DFT results

CaCd3 intermetallic (#221) was studied in PBEsol, where its V/N equals 24 Å3/atom.
Within r²SCAN, Sr4IrAu intermetallic (#123) is found to have an E_f of -0.4 eV per atom.
AlBNP (P3m1) (-3% uniaxial strain along [1-100]) was studied in r²SCAN, where its lowest Γ-point phonon frequency excluding acoustic modes (imaginary reported as negative) equals 192.4 1/cm, its Tr(κL)/3 at room temperature equals 233.2 W/m·K, its lattice thermal conductivity perpendicular to the c axis at room temperature equals 275.7 W/m·K, its κL,c(300 K) equals 148.2 W/m·K and its mean κ_lat of the monoisotopic crystal at room temperature equals 239.4 W/m·K.
CuBiTe (Pmn21) was studied in BEEF-vdW (remark: doubtful), where its near-Fermi-level density of states (DOS, window half-width ≈ 0.2 eV) equals 0.328 states/eV per atom.
Within SG4, BaSnF4 (Amm2) is found to have a lowest Γ-point phonon frequency excluding acoustic modes (imaginary reported as negative) of 91.73 1/cm, an average high-frequency dielectric constant of 2.811 and a mean long-wavelength refractive index of 1.677.
gallium aluminum phosphide (GaAl4P5) (#119) was studied in r²SCAN, where its E_f equals -0.7 eV per atom.
Ba3Se2Te (#164) was studied in PBEsol, where its elastic stiffness constant C13 equals 28.15 GPa, its elastic stiffness constant C33 equals 55.73 GPa, its elastic stiffness constant C44 equals 29.95 GPa, its νH equals 0.264, its isotropic aggregate VP equals 3.546 km s⁻¹ and its polycrystalline transverse sound velocity equals 2.009 km s⁻¹.
Within PBEsol+DMFT, B20 RuGe (P213) is found to have a largest local d moment surviving at long times in the paramagnet of 0.096 μ_B and an instantaneous d-shell moment (maximum over sites) of 1.466 μ_B.
Within r²SCAN, AcBr2I (#63) (under uniaxial strain of +1% in the [010] direction) is found to have a lowest Γ-point phonon frequency excluding acoustic modes (imaginary reported as negative) of 39.94 1/cm, an average high-frequency dielectric constant of 4.247 and a mean long-wavelength refractive index of 2.061.
niobium titanium silicide (NbTiSi) (#139) was studied in PBEsol, where its near-Fermi-level density of states (DOS, window half-width ≈ 0.4 eV) equals 0.648 states/eV per atom.
indium aluminum antimonide (InAl4Sb5) (#8) was studied in r²SCAN+rVV10+SOC, where its E_f equals -0.2 eV per atom.
Within PBEsol, zinc mercury titanium oxide (ZnHgTi2O6) (#146) is found to have a static relative permittivity of 30.
Within PBEsol, Rb2NaTeH (P4/mmm) is found to have a bulk modulus B0 of 17 GPa.
Within PBEsol, titanium hafnium tantalum germanide (TiHfTaGe6) (#3) (at a pressure of 4.5 GPa) is found to have a near-Fermi-level density of states (DOS, window half-width ≈ 0.2 eV) of 0.290 states/eV per atom.
In experiments on PdS2 (Pbca), the volume is 18.99 Å³/atom (diffraction). Within r²SCAN+D3(BJ), 1T-PdS2 is found to have a V/N of 17 Å3/atom.
Within r²SCAN, Ga2SrB2N (#139) is found to have a V/N of 14 Å3/atom.
η-Sn4Au (#68) (biaxially strained by -0.8% in the (010) plane) was studied in SevenNet-l3i5 (machine-learned potential) (remark: without LO-TO splitting), where its highest phonon wavenumber at q = 0 (without LO–TO splitting) equals 117 1/cm.
When unstrained HfO2 (monoclinic, P21/c) is measured, the smallest direct gap is 5.61 eV (powder, 300 K, diffuse reflectance). Within HSE06, HfO2 (P42/nmc) (+5.4% shear strain between [001] and [110]) is found to have a calculated Eg (direct) of 6.491 eV, a strain energy Es of 2.328 meV atom⁻¹ and a tangential stress of 1.263 GPa.
Within LDA, magnesium zinc sulfide (MgZn4S5) (#160) is found to have an electron effective mass of 0.17 m0.
Na2HPS4 (#8) was studied in SevenNet-l3i5 (machine-learned potential) (remark: doubtful: it relaxed to a cell whose proportions differ from the given one's by over 8%), where its E_f equals -0.7 eV per atom.
Within HSE06+D3(BJ), Zr3S5Se (Cm) is found to have a calculated E_gap of 1.2 eV.
Within TASK, yttrium scandium silver sulfide (YScAg2S4) (#35) is found to have a direction-averaged hole mass mh (harmonic mean) of 0.653 m0.
Within AM05, B5P3BiSb (R3m) (remark: doubtful: it includes the strain energy of another functional's geometry) is found to have an E_f of 0.2 eV per atom.
Within PET-OMat-S (machine-learned potential), MnCoZn4 intermetallic (#123) (under uniaxial strain of -2% in the [100] direction) (remark: without LO-TO splitting) is found to have a highest phonon wavenumber at q = 0 (without LO–TO splitting) of 239 1/cm.
Ta3Pd2Zn intermetallic (#99) (same cell size and shape as Zr3Pd2Zn) was studied in optB86b-vdW, where its near-Fermi-level density of states (DOS, window half-width ≈ 0.2 eV) equals 0.800 states/eV per atom.
ScGaAl2N4 (P3m1) was studied in PBEsol, where its direction-averaged hole mass mh (harmonic mean) equals 0.838 m0, its Voigt–Reuss–Hill shear modulus equals 79.09 GPa, its E_VRH equals 206.8 GPa, its elastic stiffness constant C11 equals 309.4 GPa and its elastic stiffness constant C12 equals 119.9 GPa.
Within PBEsol, La2Cl3I3 (P-6) is found to have a V/N of 31 Å3/atom.
Within r²SCAN, K2GeH6 (#225) is found to have an E_f of -0.1 eV per atom.
As measured, SnO2 (P42/mnm) has a band gap of 3.6 eV (n-type). rutile SnO2 (P42/mnm) (-3% biaxial strain in the (110) plane, other dimensions held) was studied in mBEEF, where its calculated Eg (direct) equals 2.428 eV.
Within LDA, lanthanum scandium indium oxide (LaScIn2O6) (#148) is found to have a calculated Eg (direct) of 2.806 eV.
lithium gallium fluoride (Li2GaF5) (#123) was studied in HISS, where its calculated Eg (direct) equals 8.552 eV.
Within HSE06, Zr3Ir6Fe2Co (C2/m) (remark: doubtful: the cell isn't fully relaxed) is found to have a magnetic moment per atom of 0.9 Bohr magnetons per atom.